Simulation summary

MoV2Si in #40 by optB88-vdW (remark: doubtful: the average over energy may be far from the value at the Fermi level itself, and can even change the other way) → density of states within about 0.2 eV of the Fermi level 0.804 states/eV per atom
c-Zr3N4 in I-43d, +0.5% biaxial strain in the (110) plane by DFT-PBEsol → volume 10.8 Å³/atom; vs observed: unstrained Zr3N4 (I-43d): volume 10.94 Å³/atom (diffraction)
Ti6Al3CN2 in C2/m, on the lattice of Hf6Al3CN2 by PET-OMAD-S (machine-learned potential) (remark: without LO-TO splitting) → highest zone-center phonon frequency 605 cm-1
Ga2TiMg in #123, +1.6% strain applied along the [001] axis by mTASK → density of states within about 0.2 eV of the Fermi level 0.323 states/eV per atom, mean Fermi velocity 5.903 10⁵ m/s
PbCd2S3 in Imm2 by mBJ → computed band gap 2.76 eV
RbK2AgO2 in I4/mmm by DFT-HSE06 → formation energy -0.90 eV/atom
L10 iron platinum in #123, at p = 3 GPa by DFT-r2SCAN → net magnetic moment 1.78 μB/atom; vs observed: FePt (P4/mmm) at ambient pressure: net moment 1.7 μB/atom
Al5PAs2Sb2 in #160 by DFT-HSE06 (remark: doubtful) → mean electron effective mass 0.34 m_e
PdBaO3 in #182 by DFT (LDA) → computed band gap 1.60 eV
GaBP2 in #156, under biaxial strain of +3% in the (0001) plane by DFT-r2SCAN → lowest optical phonon at the zone centre (negative if imaginary) 75.42 cm⁻¹
LaAgTe in P4/nmm by DFT-PBEsol (remark: without LO-TO splitting) → highest zone-center phonon frequency 147 cm-1
Mg3Ti3In2 in Amm2 by PET-OMat-S (machine-learned potential) → volume 19.9 Å³/atom
NbNi2Sn in Fm-3m by DFT-PBEsol → lowest optical phonon at the zone centre (negative if imaginary) 119.1 cm⁻¹
Zn2TeS in #26 by DFT (LDA) (remark: doubtful: it includes the strain energy of another functional's geometry) → energy of mixing from ZnS and ZnTe in the P63mc structure 42.99 meV/atom
NbRh3Ga2 in P4/mmm by WC → computed band gap 0.00 eV
SrBaAsI in #160, under biaxial strain of +1.6% in the (11-20) plane by MACE-MPA-0 (machine-learned potential) → volume 40.4 Å³/atom
RuCoPbO6 in P312, at 2 GPa by LDA+U → net magnetic moment 0.08 μB/atom
Ag2CaP in #8 by DFT (LDA) (remark: doubtful: the differences between the cells may be largely numerical noise or rounding) → Drude plasma energy (mean over directions) 3.641 eV, resistivity times mean free path, ρλ (mean over directions) 20.11 10⁻¹⁶ Ω m²
AgAuCaSr in #216 by DFT-PBEsol → volume 25.4 Å³/atom
In4Sc3Hf in #139 by SevenNet-l3i5 (machine-learned potential) → volume 22.4 Å³/atom
GaAlTe3 in Cmc21 by DFT (LDA) (remark: doubtful) → mean electron effective mass 0.22 m_e
hcp rhodium in #194, at p = 4 GPa by DFT-r2SCAN → volume 13.6 Å³/atom; vs observed: Rh (Fm-3m) at ambient pressure: volume 13.75 Å³/atom (diffraction)
Ti4Sc2O11 in #12 by DFT-r2SCAN → lowest optical phonon at the zone centre (negative if imaginary) 105.1 cm⁻¹
stannite copper cadmium tin selenide in #121 by DFT-r2SCAN → formation energy -0.45 eV/atom